Simulation summary

[r2SCAN+rVV10] SnZrHfO5 (space group P21/c, no. 14): heat of formation = -3.13 eV per atom
[r²SCAN] VO (space group Pm-3m): elastic shear modulus = 157 GPa, E = 388 GPa
[r2SCAN+U] Mg4V3O7 (space group C2/m): heat of formation = -2.66 eV per atom
[r²SCAN] LuBa2O5 (space group P1, no. 1): crystallographic density Dx = 6.48 g/cm³, ΔE vs. competing phases = 79 meV per atom, E_coh = 5.49 eV per atom, D(EF) = 0.20 per eV per atom
[r2SCAN+rVV10] Bi2Sn3 (space group C2/c, no. 15): crystallographic density Dx = 7.11 g/cm³, ΔE vs. competing phases = 48 meV per atom, E_coh = 3.05 eV per atom, D(EF) = 0.03 per eV per atom
[r²SCAN] alpha-nickel sulphide (space group P63/mmc, no. 194), (11-20) face: surface energy γ = 0.98 J/m^2
[r²SCAN] La3Ca2Ge5 (space group Cmcm, no. 63): heat of formation = -0.85 eV per atom
[r2SCAN+rVV10] Al8Pd3CoFe4 (space group I4/mmm, no. 139): magnetic moment per atom = 0.16 μB per atom
[r2SCAN+U] nickel(II) tellurite (NiTeO3) (space group P63, no. 173): maximum local moment m_max = 1.70 μB, volume magnetization μ0M = 0.00 T, energy change from FM to the most stable non-FM ordering = -2 meV per magnetic atom [measured: NiTeO3 (Pnma): ordered moment = 1.88 μB (for Ni, along b, 2.5 K, neutron powder diffraction)]
[r²SCAN] RbAlSe2O8 (space group P-3, no. 147), (0001) face: surface energy γ = 0.29 J/m^2
[a learned potential, on a structure that the potential relaxed and DFT didn't] HfAs (space group I41md): MLIP-relaxed volume (no DFT relaxation) = 19.65 Å³/atom, MLFF formation energy E_form of the MLFF-optimised structure without DFT re-optimisation = -1.067 eV per atom, machine-learned force field energy above the hull of competing phases (MLFF-optimised geometry, not optimised by DFT) = 117 meV per atom
[r²SCAN] TiSc2Na2KSe6 (space group P-1, no. 2): heat of formation = -1.70 eV per atom